Calculated properties

Q: What does PET-MAD-S 1.6 (machine-learned potential) give for Ge7C [P3m1] (remark: without LO-TO splitting)?
A: The maximum zone-center phonon frequency (no LO-TO splitting) is 634 cm⁻¹.

Task: estimate the PET-OMat-S (machine-learned potential) result for Cr4N3 [I4/mmm] (remark: without LO-TO splitting).
Answer: maximum zone-center phonon frequency (no LO-TO splitting) 610 cm⁻¹

Q: What does PET-OMAD-S+D3(BJ) (machine-learned potential) give for rutile TiO2 (+3.6% shear strain between [110] and [001]) (remark: without LO-TO splitting)?
A: The maximum zone-center phonon frequency (no LO-TO splitting) is 801 cm⁻¹.
When unstrained TiO2 (rutile, P42/mnm) is measured, the highest zone-centre phonon is 826 cm⁻¹ (Raman-active B2g mode).

Task: estimate the PET-OMAD-S (machine-learned potential) result for GeSi5 [P-3m1] (remark: without LO-TO splitting).
Answer: maximum zone-center phonon frequency (no LO-TO splitting) 490 cm⁻¹

Q: What does SevenNet-0 (machine-learned potential) give for Al5Cu2NiRh2 [C2/m] (remark: without LO-TO splitting)?
A: The maximum zone-center phonon frequency (no LO-TO splitting) is 335 cm⁻¹.

Q: What does PET-OMat-S (machine-learned potential) give for NbZr2Hf2N5 [I4/mmm] (remark: without LO-TO splitting)?
A: The maximum zone-center phonon frequency (no LO-TO splitting) is 554 cm⁻¹.

Q: What does DFT-r2SCAN give for HfZnNa2O4 [C2/m] (+2.4% shear strain between [010] and [100]) (remark: without LO-TO splitting)?
A: The maximum zone-center phonon frequency (no LO-TO splitting) is 620 cm⁻¹.

Task: estimate the Stillinger-Weber (force field) result for ordered Cd0.5Hg0.5S0.5Se0.5 [P3m1] (remark: without LO-TO splitting).
Answer: maximum zone-center phonon frequency (no LO-TO splitting) 344 cm⁻¹

Task: estimate the DFT-PBEsol result for tetragonal perovskite TiPbO3 (remark: without LO-TO splitting).
Answer: maximum zone-center phonon frequency (no LO-TO splitting) 656 cm⁻¹
Experiment gives TiPbO3 (P4mm) a highest zone-centre phonon of 626.8 cm⁻¹ (tetragonal perovskite, ceramic, 300 K, unpolarised Raman).

Task: estimate the DFT-PBE result for GeSi7 [Cmm2] (at 4.5 GPa) (remark: without LO-TO splitting).
Answer: maximum zone-center phonon frequency (no LO-TO splitting) 546 cm⁻¹

Task: estimate the PBE+D3(BJ) result for HfZrS4 [P2/m] (+1% biaxial strain in the (100) plane) (remark: without LO-TO splitting).
Answer: maximum zone-center phonon frequency (no LO-TO splitting) 322 cm⁻¹

Task: estimate the PET-MAD-S 1.6+D3(BJ) (machine-learned potential) result for ZnMgAsF [P-6m2] (remark: without LO-TO splitting).
Answer: maximum zone-center phonon frequency (no LO-TO splitting) 355 cm⁻¹

Task: estimate the DFT-PBEsol result for ordered Cd0.5Zn0.5S0.5Se0.5 [R3m] (remark: without LO-TO splitting).
Answer: maximum zone-center phonon frequency (no LO-TO splitting) 276 cm⁻¹

Task: estimate the SevenNet-0 (machine-learned potential) result for IrSi [Pm-3m] (remark: without LO-TO splitting).
Answer: maximum zone-center phonon frequency (no LO-TO splitting) 36 cm⁻¹

Q: What does PET-OMAD-S (machine-learned potential) give for SnGe11 [P3m1] (remark: without LO-TO splitting)?
A: The maximum zone-center phonon frequency (no LO-TO splitting) is 275 cm⁻¹.

Task: estimate the PET-OMat-S+D3(BJ) (machine-learned potential) result for InScSe2Te [R3m] (remark: without LO-TO splitting).
Answer: maximum zone-center phonon frequency (no LO-TO splitting) 246 cm⁻¹

Task: estimate the MACE-MPA-0 (machine-learned potential) result for L10 AuAg [P4/mmm] (-3% uniaxial strain along [100]) (remark: without LO-TO splitting).
Answer: maximum zone-center phonon frequency (no LO-TO splitting) 139 cm⁻¹

Q: What does SevenNet-l3i5 (machine-learned potential) give for In2Mg3O5F2 [I4/mmm] (remark: without LO-TO splitting)?
A: The maximum zone-center phonon frequency (no LO-TO splitting) is 700 cm⁻¹.

Q: What does SevenNet-0 (machine-learned potential) give for NiPdRuSi6 [I4mm] (remark: without LO-TO splitting)?
A: The maximum zone-center phonon frequency (no LO-TO splitting) is 330 cm⁻¹.

Q: What does SevenNet-l3i5 (machine-learned potential) give for Ti2FeMnO6 [R3] (remark: without LO-TO splitting)?
A: The maximum zone-center phonon frequency (no LO-TO splitting) is 714 cm⁻¹.

Q: What does SevenNet-l3i5+D3(BJ) (machine-learned potential) give for SiCl3 [C2/m] (remark: without LO-TO splitting)?
A: The maximum zone-center phonon frequency (no LO-TO splitting) is 570 cm⁻¹.

Q: What does SevenNet-l3i5 (machine-learned potential) give for TaHfSi [Pnma] (remark: without LO-TO splitting)?
A: The maximum zone-center phonon frequency (no LO-TO splitting) is 379 cm⁻¹.

Q: What does GFN1-xTB (tight binding) give for Si5CGe4 [Imm2] (+0.5% biaxial strain in the (001) plane) (remark: without LO-TO splitting)?
A: The maximum zone-center phonon frequency (no LO-TO splitting) is 600 cm⁻¹.

Q: What does GFN1-xTB (tight binding) give for wurtzite GaAs [P63mc] (-1% biaxial strain in the (10-10) plane) (remark: without LO-TO splitting)?
A: The maximum zone-center phonon frequency (no LO-TO splitting) is 222 cm⁻¹.
In experiments on GaAs (P63mc), the highest zone-centre phonon is 267 cm⁻¹ (nanostructure, Raman scattering at room temperature).